1. B2PAs in I-42d, No. 122, uniaxially strained by +1.6% along [001]: DD-RSH-CAM theoretical smallest direct gap 2.135 eV
2. half-Heusler TiPtGe in F-43m, No. 216: GGA-PBEsol theoretical smallest direct gap 1.809 eV
3. ordered In0.875Ga0.125Se0.5S0.5 in P3m1, No. 156, under biaxial strain of -3% in the (0001) plane: HSE06+D3(BJ) theoretical smallest direct gap 1.946 eV
4. CO2 in P4_2/mnm, No. 136, pressure: 0.5 GPa: PBEsol0 theoretical smallest direct gap 9.533 eV
5. ZrTi2GeO8 in Cm: HSEsol theoretical smallest direct gap 4.446 eV
6. C12H14Ru in P2_12_12_1, No. 19: DFT-LDA theoretical smallest direct gap 3.023 eV
7. C2H6Zn in P21/c: DFT-LDA theoretical smallest direct gap 4.330 eV
8. Ga5Al2Sb7 in I-4m2, No. 119, uniaxially strained by +1.2% along [001]: HSE theoretical smallest direct gap 1.060 eV, energy relative to the unstrained cell 0.908 meV/atom, uniaxial stress, positive in tension 0.802 GPa
9. CdZn3O4 in P-4m2, -1.5% biaxial strain in the (001) plane: DFT-LDA theoretical smallest direct gap 0.372 eV; vs experimental value: CdZn3O4 (alloy, P63mc): band gap 2.46 eV (film, near-band-edge luminescence)
10. ZnScAlTe4 in I-4, No. 82: AM05 theoretical smallest direct gap 1.703 eV
11. C6H6N2OS2 in P2_1, No. 4, pressure: 2 GPa: r²SCAN+D3(BJ) theoretical smallest direct gap 1.808 eV
12. Sn3Ge3Se5Te in P4mm, No. 99: HSE theoretical smallest direct gap 0.545 eV